At the PBE level, SnGe (P63/mmc) shows a mean Fermi velocity of 9.269 10⁵ m/s, a shear modulus (Hill average) of 15.62 GPa, a Young's modulus (Hill average) of 42.26 GPa, an energy relative to the P3m1 structure of 126.8 meV/atom, a Poisson's ratio (Hill average) of 0.352 and a longitudinal speed of sound in a polycrystal of 3.285 km/s.
According to PBE, TiN (P63/mmc) (on the lattice of HfN) (remark: doubtful) has a mean Fermi velocity of 2.860 10⁵ m/s.
At the PBE level, Bi$_{2}$TeSe (R-3m) (remark: doubtful) shows a mean Fermi velocity of 9.718 10⁵ m/s.
At the LDA level, moncheite (PtTe$_{2}$) (-1% biaxial strain in the (10-10) plane) (remark: doubtful) shows a mean Fermi velocity of 5.467 10⁵ m/s.
According to PBE, Heusler TiCo$_{2}$Sn (Fm-3m) (at 4.5 GPa) has a mean Fermi velocity of 3.271 10⁵ m/s, a largest spin moment on one atom of 1.035 μB, a Drude plasma energy (mean over directions) of 2.705 eV and a resistivity times mean free path, ρλ (mean over directions) of 26.68 10⁻¹⁶ Ω m². Experiment gives TiCo2Sn (Fm-3m) at ambient pressure an ordered moment of 1.03 μB (for Co, Moment per Co).
According to LDA, TaNbP$_{2}$ (P3m1) has a mean Fermi velocity of 2.031 10⁵ m/s.
According to r2SCAN+rVV10, GeVCSn (R3m) (at 8 GPa) has a mean Fermi velocity of 5.797 10⁵ m/s.
According to PBE, GaBAsSb (R3m) has a mean Fermi velocity of 9.107 10⁵ m/s.